DFT results

formula & symmetry & case & theory & remark & result & expt. \\
\hline
Mn$_{2}$GeWO$_{6}$ & P1 & - & r2SCAN+U & - & formation energy from the elements -1.96 eV/atom & - \\
K$_{3}$Mg$_{3}$Mn$_{2}$Zn$_{7}$P$_{9}$ & Cm & - & HSE06 & - & calculated energy gap 1.51 eV & - \\
BaCrO$_{3}$ & P4/mbm & - & r2SCAN & - & formation energy from the elements -2.58 eV/atom & - \\
MnF$_{3}$ & Pnma & - & r2SCAN+U+rVV10 & - & calculated direct band gap 0.67 eV & - \\
Zn5N3 & R-3m & - & r2SCAN & - & net magnetic moment μ 0.00 Bohr magnetons per atom & - \\
ZrV$_{2}$O$_{6}$ & Pbca & - & r2SCAN+U+rVV10 & - & calculated energy gap 1.63 eV & - \\
MgCrC & Pbcm & - & r2SCAN & - & formation energy from the elements 0.15 eV/atom & - \\
ScNiSb & F$\bar{4}$3m & - & HSE06 & - & calculated direct band gap 1.37 eV; calculated SOC-corrected band gap 0.59 eV & band gap = 0.38 eV (Arrhenius fit of resistivity) \\
FeRu$_{2}$ & Cmcm & double counting: fixed, bands: pbesol, kelvin: 600 & PBEsol+DMFT at 600 K with a fixed double counting, paramagnetic & - & DMFT gap in the paramagnetic phase 0.0 eV; m*/m$_{band}$ (DMFT) 1.69; γ$_{DMFT}$ per f.u. 14.4 mJ/(mol K²); largest long-lived local moment along one axis in paramagnetic DMFT 0.86 μ_B; maximum instantaneous local moment along a single axis (DMFT) 2.08 μ_B & - \\
SrC$_{3}$ & P$\bar{1}$ & - & r2SCAN+rVV10 & - & ρ 3.57 g/cc; E$_{hull}$ (compound itself excluded from the hull) 30 meV atom⁻¹; cohesive energy (E$_{coh}$) 6.37 eV/atom; total density of states (TDOS) at E$_{F}$ 0.10 per eV per atom & - \\
MgGaZrN3 & R3m & - & r2SCAN & - & net magnetic moment μ 0.00 Bohr magnetons per atom & - \\
ScAl$_{2}$N$_{3}$ & Cmc2$_{1}$ & - & GW (G0W0 from r2SCAN) & - & calculated energy gap 4.85 eV & - \\
InRuO$_{3}$ & R3c & - & r2SCAN & - & average volume per atom 11.6 Å^3/atom & - \\
AlBO3 & C2/c & - & r2SCAN & - & electronic contribution to the dielectric constant from r2SCAN 3.08 & - \\
CuPt-ordered InGaP$_{2}$ & - & - & r2SCAN & - & net magnetic moment μ 0.00 Bohr magnetons per atom & - \\
Rh2WO7 & P-1 & - & r2SCAN+rVV10 & - & formation energy from the elements -1.46 eV/atom & - \\
Zr$_{3}$N & P6$_{3}$22 & - & r2SCAN & - & shear modulus μ 66 GPa; Young's modulus E 171 GPa & - \\
Ac2Cu2O5 & Pbam & - & r2SCAN+U & - & ρ 9.06 g/cc; E$_{hull}$ (compound itself excluded from the hull) 5 meV atom⁻¹ & - \\
O'-form P$_{2}$O$_{5}$ & - & - & r2SCAN & - & average volume per atom 11.7 Å^3/atom & volume = 11.50 Å³/atom (233 K, diffraction) \\
RuRe$_{2}$O$_{6}$ & Pbcn & - & r2SCAN & - & formation energy from the elements -1.50 eV/atom & - \\
Co$_{2}$Pd$_{3}$Zn$_{4}$ & I4/mmm & double counting: fixed, bands: r2scan, kelvin: 600 & r2SCAN+DMFT at 600 K with a fixed double counting & - & magnetic-ion character at the poorer band edge in DMFT, set to 0 if gapless or if a wide band determines the gap 0.00 % & - \\
BaNi$_{2}$Cl$_{6}$ & P$\bar{1}$ & - & r2SCAN+U & the magnetic order is undecided & maximum local magnetic moment 1.67 μ_B; saturation magnetic polarisation J$_{s}$ 0.00 T; energy advantage of parallel spin alignment over the best alternative arrangement 0.0 meV per magnetic atom & - \\
NbSeO4 & P-1 & - & r2SCAN+rVV10 & - & formation energy from the elements -1.95 eV/atom & - \\
BaAuF$_{6}$ & C2/m & - & r2SCAN+rVV10 & - & ρ 6.26 g/cc; E$_{hull}$ (compound itself excluded from the hull) 25 meV atom⁻¹; cohesive energy (E$_{coh}$) 3.76 eV/atom & - \\
Cu$_{3}$FeGa$_{2}$Rh$_{2}$O$_{9}$ & P$\bar{6}$m2 & - & r2SCAN+U & the magnetic order is undecided & maximum local magnetic moment 3.67 μ_B; saturation magnetic polarisation J$_{s}$ 0.10 T; energy advantage of parallel spin alignment over the best alternative arrangement -363.9 meV per magnetic atom & - \\
Y$_{10}$B$_{14}$O$_{3}$ & P$\bar{3}$m1 & - & r2SCAN & - & formation energy from the elements -1.18 eV/atom & - \\
Ba$_{2}$Zn$_{4}$Mn$_{2}$As$_{2}$Te$_{5}$ & P$\bar{3}$m1 & - & r2SCAN+rVV10 & - & calculated energy gap 0.00 eV & - \\
HfZn2 & P63/mmc & - & r2SCAN & - & ρ 10.34 g/cc; cohesive energy (E$_{coh}$) 3.39 eV/atom; total density of states (TDOS) at E$_{F}$ 0.217 per eV per atom & - \\
CsRb$_{2}$I$_{2}$ & P4/nmm & - & rev-vdW-DF2 & - & average volume per atom 61.6 Å^3/atom & - \\
Ag$_{2}$IrGa & Amm2 & - & r2SCAN & - & ρ 12.53 g/cc; E$_{hull}$ (compound itself excluded from the hull) 22 meV atom⁻¹; cohesive energy (E$_{coh}$) 4.12 eV/atom; total density of states (TDOS) at E$_{F}$ 0.27 per eV per atom & - \\
LiHgPb2 & P-3m1 & - & r2SCAN & - & formation energy from the elements -0.07 eV/atom & - \\
BeMn$_{4}$SiB$_{4}$PoO$_{12}$ & I$\bar{4}$ & - & r2SCAN+U & - & average volume per atom 11.7 Å^3/atom & - \\